DFT results

Crystal  Space group  System  measured  Theory  Remark  Result
MgPd₃Pt₂  P3̄m1, #164  -  -  HSE  -  lowest ω_opt(Γ) (< 0 if imaginary) 80.62 1/cm
Al₂CoNi  Cm, #8  -  -  HSE  -  calculated band gap 0.00 eV
As₂Sc₃Se  Immm, #71  -  -  MACE-MPA-0 (machine-learned potential)  -  atomic volume 20.6 A^3/atom
O₅Ta₂  Cmmm, #65  +3.6% shear deformation between [100] and [010]  -  r²SCAN  -  lowest ω_opt(Γ) (< 0 if imaginary) -29.93 1/cm
As₄Be₂SiSn  I4̄, #82  -  -  HSE  -  lowest ω_opt(Γ) (< 0 if imaginary) 101.1 1/cm
AuFrSe  Cmcm, #63  same cell size and shape as FrAuS  -  PBE0  -  calculated band gap 2.79 eV
BN₄PSi  R3, #146  -  -  PET-OMat-S (machine-learned potential)  -  K_0 205 GPa
ClIMg₄N₂  R3̄m, #166  -  -  r²SCAN  -  E_f -1.11 eV atom⁻¹
AuGaTiZn  Pmmm, #47  -  -  GGA-PBEsol  -  Hill-averaged Poisson ratio 0.313; longitudinal sound velocity v_l (polycrystalline) 4.539 km/s; polycrystalline transverse sound velocity 2.369 km/s; θ_D from the mean sound velocity 317.6 K
MgTe  R3m, #160  +1% biaxial strain parallel to (0001)  unstrained MgTe (P63mc): volume 33.00 Å³/atom (diffraction)  PBEsol+D3(BJ)  -  atomic volume 32.5 A^3/atom
ordered In₀.₈Al₀.₂As  R3m, #160  -  -  GGA-PBEsol  without LO-TO splitting  ω_max(Γ) 349 1/cm
GeMnN₂  P6₃/mmc, #194  -  -  LDA  -  atomic volume 10.1 A^3/atom